Calculated properties

half-Heusler YPdBi [F-43m]
functional: revPBE
polycrystalline P-wave velocity: 3.733 km s⁻¹
polycrystalline transverse sound velocity: 2.019 km s⁻¹
θ_D from elastic constants: 226.9 K

C15 HfZn2
functional: SevenNet-0 (machine-learned potential)
polycrystalline P-wave velocity: 3.863 km s⁻¹
polycrystalline transverse sound velocity: 1.674 km s⁻¹
θ_D from elastic constants: 220.7 K
measured: Debye temperature = 289 K (cubic Laves phase, MgCu2 type, polycrystal, calorimetric, at 0 K, zero field)

cubic NbRh3 [Pm-3m, No. 221], at 7.5 GPa
functional: PET-OMat-S (machine-learned potential)
polycrystalline P-wave velocity: 6.421 km s⁻¹
polycrystalline transverse sound velocity: 3.618 km s⁻¹
θ_D from elastic constants: 492.8 K

L12 Pt3Ga, on the lattice of Pt3Al
functional: PET-MAD-S 1.6 (machine-learned potential)
polycrystalline P-wave velocity: 4.171 km s⁻¹
polycrystalline transverse sound velocity: 1.964 km s⁻¹
θ_D from elastic constants: 268.1 K

rocksalt scandium nitride [Fm-3m, No. 225]
functional: DFT (LDA)
polycrystalline P-wave velocity: 9.974 km s⁻¹
polycrystalline transverse sound velocity: 6.170 km s⁻¹
θ_D from elastic constants: 914.5 K
measured: Debye temperature = 721 K

SnPd3 [Pm-3m], on the lattice of CoPd3
functional: MACE-MPA-0 (machine-learned potential)
polycrystalline P-wave velocity: 5.640 km s⁻¹
polycrystalline transverse sound velocity: 2.714 km s⁻¹
θ_D from elastic constants: 371.8 K

cubic lead pyrovanadate [Fd-3m, No. 227]
functional: PET-MAD-S 1.6 (machine-learned potential)
polycrystalline P-wave velocity: 5.380 km s⁻¹
polycrystalline transverse sound velocity: 2.747 km s⁻¹
θ_D from elastic constants: 397.8 K

L12 TaIr3
functional: MACE-MPA-0 (machine-learned potential)
polycrystalline P-wave velocity: 5.751 km s⁻¹
polycrystalline transverse sound velocity: 3.267 km s⁻¹
θ_D from elastic constants: 437.4 K

NaCl-type tin telluride
functional: PET-OMAD-S (machine-learned potential)
polycrystalline P-wave velocity: 3.315 km s⁻¹
polycrystalline transverse sound velocity: 1.815 km s⁻¹
θ_D from elastic constants: 191.9 K
measured: longitudinal speed of sound = 3.23 km/s (298 K), transverse speed of sound = 1750 m/s (ultrasonic pulse echo), Debye temperature = 132 K (cubic)

cubic ordered Ge0.5Sn0.5O2 [F-43m, No. 216]
functional: PET-OMat-S (machine-learned potential)
polycrystalline P-wave velocity: 6.349 km s⁻¹
polycrystalline transverse sound velocity: 2.487 km s⁻¹
θ_D from elastic constants: 286.7 K

cubic SrVO3, at 12 GPa
functional: SevenNet-l3i5 (machine-learned potential)
polycrystalline P-wave velocity: 7.728 km s⁻¹
polycrystalline transverse sound velocity: 3.133 km s⁻¹
θ_D from elastic constants: 472.8 K

InGaAlAs3 [Cm], Cm order with 57% unlike pairs
functional: PET-OMAD-S (machine-learned potential)
polycrystalline P-wave velocity: 4.525 km s⁻¹
polycrystalline transverse sound velocity: 2.483 km s⁻¹
θ_D from elastic constants: 283.8 K

cubic perovskite barium titanate, at 4 GPa
functional: MACE-MPA-0 (machine-learned potential)
polycrystalline P-wave velocity: 7.516 km s⁻¹
polycrystalline transverse sound velocity: 4.329 km s⁻¹
θ_D from elastic constants: 611.5 K
measured: BaTiO3 (P4mm) at ambient pressure: longitudinal speed of sound = 5.5 km/s, transverse speed of sound = 3160 m/s, or 3.16 km/s (298 K, poled ceramic, constant D)

cubic perovskite rubidium niobate
functional: MACE-MPA-0 (machine-learned potential)
polycrystalline P-wave velocity: 7.461 km s⁻¹
polycrystalline transverse sound velocity: 4.418 km s⁻¹
θ_D from elastic constants: 607.4 K

rock-salt SnSe [Fm-3m]
functional: DFT-PBE
polycrystalline P-wave velocity: 3.870 km s⁻¹
polycrystalline transverse sound velocity: 2.240 km s⁻¹
θ_D from elastic constants: 244.7 K
measured: SnSe (Pnma): transverse speed of sound = 1250 m/s (ultrasonic pulse echo); SnSe (orthorhombic, Pnma): Debye temperature = 210 K (80 K); SnSe (α, Pnma): longitudinal speed of sound = 2717 m/s

cubic HfTa3C4 [Pm-3m, No. 221], on the lattice of Ta3NbC4
functional: MACE-MPA-0 (machine-learned potential)
polycrystalline P-wave velocity: 7.035 km s⁻¹
polycrystalline transverse sound velocity: 4.106 km s⁻¹
θ_D from elastic constants: 605.1 K

cubic germanium [Ia-3, No. 206]
functional: DFT-PBEsol
polycrystalline P-wave velocity: 4.560 km s⁻¹
polycrystalline transverse sound velocity: 2.665 km s⁻¹
θ_D from elastic constants: 319.6 K
measured: Ge (Fd-3m): longitudinal speed of sound = 5400 m/s, transverse speed of sound = 3.18 km/s (298 K, quasi-isotropic); Ge (diamond, Fd-3m): Debye temperature = 360 K (mean value)

cubic RbHgBr3 [Pm-3m, No. 221]
functional: PET-OMat-S (machine-learned potential)
polycrystalline P-wave velocity: 2.585 km s⁻¹
polycrystalline transverse sound velocity: 1.258 km s⁻¹
θ_D from elastic constants: 127.4 K

cubic ordered HgSe0.25S0.75 [P-43m, No. 215]
functional: DFT (LDA)
remark: doubtful
polycrystalline P-wave velocity: 3.215 km s⁻¹
polycrystalline transverse sound velocity: 1.341 km s⁻¹
θ_D from elastic constants: 153.2 K

cubic perovskite rubidium magnesium fluoride [Pm-3m, No. 221]
functional: PET-MAD-S 1.6 (machine-learned potential)
polycrystalline P-wave velocity: 5.777 km s⁻¹
polycrystalline transverse sound velocity: 3.474 km s⁻¹
θ_D from elastic constants: 482.2 K

γ-copper(I) bromide
functional: DFT-PBEsol
remark: doubtful
polycrystalline P-wave velocity: 3.736 km s⁻¹
polycrystalline transverse sound velocity: 1.490 km s⁻¹
θ_D from elastic constants: 180.1 K
measured: longitudinal speed of sound = 3.33 km/s (single crystal, low temperature, resonant Brillouin scattering), Debye temperature = 207 K (300 K)

cubic cerium monosulfide [Fm-3m, No. 225], on the lattice of LaS
functional: MACE-MPA-0 (machine-learned potential)
polycrystalline P-wave velocity: 4.151 km s⁻¹
polycrystalline transverse sound velocity: 2.527 km s⁻¹
θ_D from elastic constants: 282.8 K

cubic IrInBi [F-43m, No. 216]
functional: PET-MAD-S 1.6 (machine-learned potential)
polycrystalline P-wave velocity: 3.408 km s⁻¹
polycrystalline transverse sound velocity: 1.630 km s⁻¹
θ_D from elastic constants: 191.5 K

cubic CsBi2 [Fd-3m, No. 227]
functional: PET-OMAD-S (machine-learned potential)
polycrystalline P-wave velocity: 2.420 km s⁻¹
polycrystalline transverse sound velocity: 1.295 km s⁻¹
θ_D from elastic constants: 129.2 K
measured: Debye temperature = 123 K (single crystal, calorimetric, low-temperature specific heat)

cubic Ir2Hg2O7 [Fd-3m, No. 227]
functional: MACE-MPA-0 (machine-learned potential)
polycrystalline P-wave velocity: 4.823 km s⁻¹
polycrystalline transverse sound velocity: 2.491 km s⁻¹
θ_D from elastic constants: 356.0 K

L12 trinickel silicide, on the lattice of Ni3Ge
functional: PET-OMat-S (machine-learned potential)
polycrystalline P-wave velocity: 6.083 km s⁻¹
polycrystalline transverse sound velocity: 3.426 km s⁻¹
θ_D from elastic constants: 504.9 K

cubic GaPt7 [Fm-3m, No. 225]
functional: MACE-MPA-0 (machine-learned potential)
polycrystalline P-wave velocity: 4.060 km s⁻¹
polycrystalline transverse sound velocity: 1.776 km s⁻¹
θ_D from elastic constants: 239.6 K

L12 PtFe3 [Pm-3m]
functional: PET-OMat-S (machine-learned potential)
polycrystalline P-wave velocity: 4.006 km s⁻¹
polycrystalline transverse sound velocity: 1.834 km s⁻¹
θ_D from elastic constants: 261.3 K

TmNiP [F-43m]
functional: PET-OMat-S (machine-learned potential)
polycrystalline P-wave velocity: 4.883 km s⁻¹
polycrystalline transverse sound velocity: 2.626 km s⁻¹
θ_D from elastic constants: 339.2 K

cubic potassium trifluorostannate(II) [Pm-3m, No. 221]
functional: PET-OMat-S (machine-learned potential)
polycrystalline P-wave velocity: 4.271 km s⁻¹
polycrystalline transverse sound velocity: 2.053 km s⁻¹
θ_D from elastic constants: 248.5 K

cubic Zn2Re2O7 [Fd-3m, No. 227]
functional: PET-OMat-S (machine-learned potential)
polycrystalline P-wave velocity: 5.501 km s⁻¹
polycrystalline transverse sound velocity: 2.863 km s⁻¹
θ_D from elastic constants: 417.6 K

B1 vanadium carbide
functional: PET-OMAD-S (machine-learned potential)
polycrystalline P-wave velocity: 9.316 km s⁻¹
polycrystalline transverse sound velocity: 5.441 km s⁻¹
θ_D from elastic constants: 872.9 K